Neutral Ge(Co) in CoGeMnTi (F4̄3m) (32 atoms per supercell) was studied in DFT (PBEsol) (remark: doubtful), where its total magnetic moment per cell equals 0.963 μB and its maximum local spin moment equals 0.143 μB.
Within r2SCAN meta-GGA, Br₅Cs₂Ni(100) (I4mm) (t_film = 18.8 Å) is found to have a maximum local spin moment of 0.926 μB.
A sheet of CaPS3 (R-3) (4 layers) was studied in HSE06+D3, where its cleavage energy equals 0.2 J m⁻².
The (100) surface of CuSn4 (P4/nbm) (9.4 Å film) was studied in DFT-LDA, where its density of states within about 0.2 eV of the Fermi energy equals 0.462 states/eV per atom.
Within mTASK, Se substituting for O in BeO (P42/mnm) (1 in 16) is found to have a computed widest band gap in the vicinity of the Fermi level of 7.635 eV and a computed HOMO-LUMO gap of 7.635 eV. As measured, undoped BeO (wurtzite, P63mc) has a band gap of 10.6 eV.
Fe(Cr) in CrRu₂Sn (R3̄m) (substitution level 1/8) was studied in r2SCAN meta-GGA, where its spin polarization near the Fermi level equals 15.37 %, its total magnetic moment per cell equals 2.48 μB and its maximum local spin moment equals 3.436 μB.
MgCdSSe (P4/mmm) was studied in HSE06 hybrid DFT, where its a equals 3.878 Å, its lattice constant c equals 5.468 Å, its calculated density equals 5.004 g cm⁻³, its nearest-neighbor distance averaged over all atoms equals 2.734 Å and its shortest interatomic distance d_min equals 2.734 Å.
Within PET-OMat-S (machine-learned potential), Co₂FePt(100) (I4̄m2) (t_film = 5.4 Å) is found to have a surface formation energy of 2.3 J m⁻².
Within HSE03, neutral Rh(Sn) in PdPtRhSn (Pmmm) (32 atoms per supercell) is found to have a density of states within about 0.4 eV of the Fermi energy of 0.746 states/eV per atom.
Within HSE06 hybrid DFT, CaIrO4 (P21/c) is found to have a computed energy gap of 0.0 eV.
Within DFT (PBEsol), As₃Sc₂Ti(110) (I4/mmm) (t_film = 8.0 Å) is found to have a density of states within about 0.2 eV of the Fermi energy of 0.376 states/eV per atom.
Within DFT-LDA, Ni(Zn) (5-fold site) in AgAu₄Sr₂Zn₃ (C222) (substitution level 1/9) (remark: doubtful: it includes the strain energy of another functional's geometry) is found to have an energy of substitution of 0.8 eV.
Within r2SCAN meta-GGA, neutral Cᵢ in Ba₂CuPtSb₂ (P6̄m2) (24 atoms per supercell) is found to have a density of states within about 0.4 eV of the Fermi energy of 0.309 states/eV per atom.
Within vdW-DF-C09, As(Ge) (site 1 of 3) in AlBa₂Ge₄Mg₃ (P4̄m2) (dopant: As, 5%) (remark: doubtful: the cells may differ in a second way, such as a distortion that only some of them made, so their differences needn't come from the stated change) is found to have a density of states within about 0.4 eV of the Fermi energy of 0.224 states/eV per atom.
AlAs₅B₂Ga₂(010) (Cm) (t_film = 3.7 Å) was studied in TM, where its conduction band minimum below the vacuum level equals 4.0 eV.
Within DFT (PBEsol), Sc(Ba) (site 2 of 2) in barium titanium oxide (C222₁) (substitution level 1/6) is found to have an energy of substitution of 0.8 eV.
Within BEEF-vdW, Au₂Co₃Ta₂(0001) (R3̄m) (t_film = 13.3 Å) is found to have a density of states within about 0.2 eV of the Fermi energy of 0.814 states/eV per atom, a spin polarization near the Fermi level of -17.83 % and a maximum local spin moment of 1.195 μB.
The (010) surface of Li2PtO3 (C2/m) (4.5 Å film) was studied in r²SCAN+rVV10, where its work function φ equals 5.0 eV.
Co(Pb) in pyrite-type lead(IV) oxide (substitution level 1/8) was studied in HSE06 hybrid DFT (remark: doubtful), where its total magnetic moment per cell equals 1 μB and its maximum local spin moment equals 1.176 μB.
Neutral Va(Mo) (site 2 of 2) in Mo₂S₈SnV (P3m1) (36 atoms per supercell) was studied in HSE06 hybrid DFT, where its density of states within about 0.4 eV of the Fermi energy equals 0.092 states/eV per atom, its spin polarization near the Fermi level equals 16.42 %, its total magnetic moment per cell equals 3.068 μB and its maximum local spin moment equals 1.157 μB.
VNi2 (C2/m) was studied in r2SCAN meta-GGA, where its computed energy gap equals 0.0 eV.
Within r2SCAN meta-GGA, a neutral Sc-on-Zn antisite in ScCoPdZn (F-43m) (32-atom cell, from the pure elements) is found to have an energy of formation of 0.0 eV.
AgF₄Pd(001) (P2₁/c) (t_film = 8.4 Å) was studied in SevenNet-l3i5 (machine-learned potential), where its surface formation energy equals 0.2 J m⁻².
AuV₅(100) (Cmmm) (t_film = 4.4 Å) was studied in HSE06 hybrid DFT, where its work function φ equals 4.5 eV.